First-principles data

| compound | symmetry | system | method | result | experimental value |
|---|---|---|---|---|---|
| Ag2In4Sn | I4mm | - | SevenNet-0 (machine-learned potential) | formation energy from the elements -0.01 eV/atom | - |
| zinc-blende ZnS | F-43m | +1% uniaxial strain parallel to [110] | PBE+D3(BJ) | volume 19.5 Å3/atom | unstrained ZnS (F-43m): volume 19.78 Å³/atom (diffraction) |
| ordered Na0.5Li0.5S | P63/mmc | - | PET-OMat-S (machine-learned potential) | lowest zone-centre optic mode frequency (negative when imaginary) 25.51 cm-1 | - |
| RuRhNi | P3m1 | - | r²SCAN | density of states N(E) averaged over approximately E_F ± 0.2 eV 1.240 states/eV per atom; average v_F 3.989 10⁵ m/s; spin polarisation near the Fermi level -15.25 % | - |
| Cu2Nb4O11 | C2/m | - | PBEsol | ρ 4.816 g/cc; mean nearest-neighbour distance 1.873 Å; a-axis length 16.05 Å; lattice constant b 3.719 Å; lattice constant c 7.820 Å; conventional unit cell angle β 94.57 degrees | - |
| CdCl2 | Fm-3m | - | PBE+D3(BJ) | lowest zone-centre optic mode frequency (negative when imaginary) 94.09 cm-1; average electronic part of the relative permittivity 4.337; directionally averaged long-wavelength refractive index 2.083; birefringence Δn (n_e − n_o) 0.000 | CdCl2 (R-3m): refractive index 1.85 (at 589 nm, middle principal value) |
| W7Nb | P-4m2 | - | PBEsol | density of states N(E) averaged over approximately E_F ± 0.2 eV 0.443 states/eV per atom | - |
| SbNb2AsO10 | Pm | +2.4% biaxial strain parallel to (001) | PET-OMAD-S (machine-learned potential) | volume 13.7 Å3/atom | - |